Simulation summary

Ba2HfTaO6 (space group P4/mmm) | DFT (PBE) | cell parameter a: 4.160 Å | lattice parameter c: 8.339 Å
6H-SZn, P(S) (site 3 of 3), 16.7% P | r2SCAN meta-GGA | cell parameter a: 3.780 Å | lattice parameter c: 18.98 Å | mean distance between the dopant and its 4 nearest neighbours: 2.370 Å | relative change in mean atomic volume: 0.106 %
cubic OSZr | DFT (PBEsol) | cell parameter a: 5.677 Å [lab value: a = 5.701 Å (single crystal, 295 K, single-crystal X-ray diffraction)]
AuSn2 (space group Pbca), In substituting for Sn (site 1 of 2), 1 in 16 | DFT (PBE) | cell parameter a: 7.067 Å | unit-cell parameter b: 7.133 Å | lattice parameter c: 12.17 Å | mean distance between the dopant and its 4 nearest neighbours: 2.879 Å | relative change in mean atomic volume: 0.164 %
Zn2SiGeAs4 (space group I-4) | r2SCAN meta-GGA | cell parameter a: 5.645 Å | lattice parameter c: 11.04 Å
Al5Ta3 (space group P4/mmm, tetragonal), Ge(Al) (next to 6 Al and 6 Ta), 1 in 20 | DFT (PBE) | cell parameter a: 3.976 Å | lattice parameter c: 8.313 Å | mean distance between the dopant and its 12 nearest neighbours: 2.864 Å | relative change in mean atomic volume: -0.015 %
LaRu2Cd2B (space group P4/mmm), Ag substituting for Ru, 1 in 8 | DFT (PBEsol) | cell parameter a: 4.263 Å | lattice parameter c: 5.980 Å | mean distance between the dopant and its 2 nearest neighbours: 2.243 Å | relative change in mean atomic volume: 1.088 %
Sb2Se2SnTe2 (space group R3m, rhombohedral), Bi(Te) (site 2 of 2), 1 in 8 | rev-vdW-DF2 | cell parameter a: 4.211 Å | lattice parameter c: 40.82 Å | mean distance between the dopant and its 3 nearest neighbours: 3.014 Å | relative change in mean atomic volume: -0.516 %
InN2Sc (space group R-3m, rhombohedral), Ga(In), 1 in 8 | DFT (PBE) | cell parameter a: 3.253 Å | lattice parameter c: 31.57 Å | mean distance between the dopant and its 6 nearest neighbours: 2.245 Å | relative change in mean atomic volume: -1.541 %
CoSbO4 (space group I-4m2) | DFT (PBE) | cell parameter a: 3.919 Å | lattice parameter c: 9.340 Å | crystallographic density D_x: 5.663 g/cc | mean nearest-neighbor separation: 1.944 Å | minimum distance between any two atoms: 1.896 Å
cubic perovskite O3SrTi, Ba(Sr), 1 in 8 | r2SCAN meta-GGA | cell parameter a: 3.924 Å | relative change in mean atomic volume: 0.828 %
cubic Laves phase Ni2Zr, Fe(Ni), 6.25% Fe | DFT (PBEsol) | cell parameter a: 6.867 Å | mean distance between the dopant and its 6 nearest neighbours: 2.427 Å | relative change in mean atomic volume: -0.208 %
delta′-NbN (space group P63/mmc) | DFT (PBEsol) | cell parameter a: 2.957 Å | lattice parameter c: 5.504 Å [lab value: a = 2.968, c = 5.535 Å (δ (NbN II), hexagonal, X-ray powder diffraction)]
Cu2InAlO4 (space group P-1), Hg substituting for Al, 1 in 4 | DFT (PBE) | cell parameter a: 3.218 Å | unit-cell parameter b: 5.533 Å | lattice parameter c: 6.066 Å | mean distance between the dopant and its 6 nearest neighbours: 2.413 Å | relative change in mean atomic volume: 5.070 %
AlInN5Sc2Y (space group Imm2, orthorhombic) | r2SCAN meta-GGA | cell parameter a: 3.180 Å | unit-cell parameter b: 4.615 Å | lattice parameter c: 16.06 Å | crystallographic density D_x: 5.506 g/cc | mean nearest-neighbor separation: 2.203 Å | minimum distance between any two atoms: 2.111 Å
Mo3ReS7Te (space group P3m1, trigonal) | r2SCAN+rVV10 | cell parameter a: 3.185 Å | lattice parameter c: 25.49 Å
AlIn2N3 (space group P3m1, trigonal), Cd(Al), 1 in 4 | DFT (PBEsol) | cell parameter a: 3.420 Å | lattice parameter c: 8.404 Å | mean distance between the dopant and its 4 nearest neighbours: 2.250 Å | relative change in mean atomic volume: 3.063 %
AlGaO3 (space group R32, rhombohedral), Co(Ga), 12.5% Co | DFT (PBEsol) | cell parameter a: 4.878 Å | lattice parameter c: 13.20 Å | mean distance between the dopant and its 6 nearest neighbours: 1.934 Å | relative change in mean atomic volume: -0.921 %
InN4SbSr2 (space group C2/m, monoclinic) | DFT (PBE) | cell parameter a: 11.77 Å | unit-cell parameter b: 3.453 Å | lattice parameter c: 5.950 Å | crystallographic density D_x: 6.539 g/cc | mean nearest-neighbor separation: 2.336 Å | lattice angle β of the conventional cell: 100.7 degrees
MgAgSb (space group I-4m2), Te substituting for Sb, under +1.2% of biaxial strain in the (001) plane, 1 in 8 | DFT (PBEsol) | cell parameter a: 4.631 Å | lattice parameter c: 6.416 Å | mean distance between the dopant and its 4 nearest neighbours: 2.869 Å | relative change in mean atomic volume: 0.762 %
MgCo3O4 (space group P2/m), Fe substituting for Co (site 1 of 2), 1 in 12 | DFT (PBEsol) | cell parameter a: 3.033 Å | unit-cell parameter b: 2.863 Å | lattice parameter c: 8.307 Å | mean distance between the dopant and its 6 nearest neighbours: 2.087 Å | relative change in mean atomic volume: 0.467 %
sulvanite-type Cu3S4Ta | DFT (PBEsol) | cell parameter a: 5.415 Å [lab value: a = 5.519 Å (powder, X-ray diffraction)]
AlGa5N6 (space group P31m, trigonal) | DFT (PBE) | cell parameter a: 5.547 Å | lattice parameter c: 5.211 Å | crystallographic density D_x: 5.497 g/cc | mean nearest-neighbor separation: 1.940 Å | minimum distance between any two atoms: 1.904 Å
AsGaSc2Ta2 (space group F222, orthorhombic) | DFT (PBE) | cell parameter a: 5.281 Å | unit-cell parameter b: 8.914 Å | lattice parameter c: 9.313 Å | crystallographic density D_x: 9.036 g/cc | mean nearest-neighbor separation: 2.730 Å | minimum distance between any two atoms: 2.641 Å
EuSe (space group Fm-3m, cubic) | DFT (PBEsol) | cell parameter a: 5.961 Å | crystallographic density D_x: 7.242 g/cc | mean nearest-neighbor separation: 2.980 Å | average nearest-neighbor distance around Se (CN = 6): 2.980 Å [lab value: a = 6.2 Å, density 6.45 g/cm³ (halite)]
Sr2ZrTiO6 (space group I4/m) | DFT (PBE) | cell parameter a: 5.688 Å | lattice parameter c: 8.162 Å | crystallographic density D_x: 5.161 g/cc | mean nearest-neighbor separation: 2.125 Å | minimum distance between any two atoms: 1.982 Å
CoNiCu (space group Imm2) | DFT (PBEsol) | cell parameter a: 2.468 Å | unit-cell parameter b: 3.525 Å | lattice parameter c: 7.427 Å | crystallographic density D_x: 9.311 g/cc | mean nearest-neighbor separation: 2.455 Å | minimum distance between any two atoms: 2.455 Å
Cd3Hg2Se2Te3 (space group R3m, rhombohedral), P(Te) (next to 3 Cd and 1 Hg), 16.7% P | r2SCAN meta-GGA | cell parameter a: 4.448 Å | lattice parameter c: 55.58 Å | mean distance between the dopant and its 4 nearest neighbours: 2.574 Å | relative change in mean atomic volume: -3.425 %
La2O2Se (space group P-3m1, trigonal) | DFT (PBEsol) | cell parameter a: 4.046 Å | lattice parameter c: 7.093 Å [lab value: a = 4.07, c = 7.124 Å (diffraction)]
GaAs (space group I-4m2), Cd substituting for Ga, under -3% of biaxial strain in the (001) plane, 1 in 16 | DFT (PBEsol) | cell parameter a: 3.883 Å | mean distance between the dopant and its 4 nearest neighbours: 2.538 Å | relative change in mean atomic volume: 0.789 %
AuFePd6 (space group P4/mmm, tetragonal), Zn(Au), 1 in 4 | DFT (PBE) | cell parameter a: 3.931 Å | lattice parameter c: 7.857 Å | mean distance between the dopant and its 12 nearest neighbours: 2.788 Å | relative change in mean atomic volume: -0.769 %
Ga3Nb3N8 (space group P-6), Cd substituting for Ga, 1 in 6 | DFT-LDA | cell parameter a: 8.482 Å | lattice parameter c: 3.278 Å | mean distance between the dopant and its 4 nearest neighbours: 2.148 Å | relative change in mean atomic volume: 2.344 %